Computed values

Compound  Symmetry  Theory  Result  experimental value
Ti6PtAs2  P-62m  r²SCAN  N(EF) 0.73 per eV per atom  -
Nb2Cu3Zn  P63/mmc  r²SCAN  ε2^inter(3 eV) 14; ε2^inter(5 eV) 6.7  -
CuTcO4  Cmcm  r²SCAN shifted to the HSE06 gap  refractive index along the a axis at 589 nm 4.02; refractive index at 589 nm for light polarized along b 4.34; refractive index along the c axis at 589 nm 1.92  -
iridium ditelluride  C2/m  r²SCAN  bare conduction-electron plasma energy Ep 2.10 eV; minimum unscreened ħω_p over polarizations 1.27 eV; lowest-energy plasmon 20.26 eV; solar absorptance αs (opaque) 53 %; light transmittance τv of a 10 nm layer 21 %; width of the photon-energy range with hyperbolic dispersion 0.07 eV  IrTe2 (P-3m1): plasma energy 4.84 eV (roughly, in the basal plane, at 300 K, by optical reflectance, on a single crystal)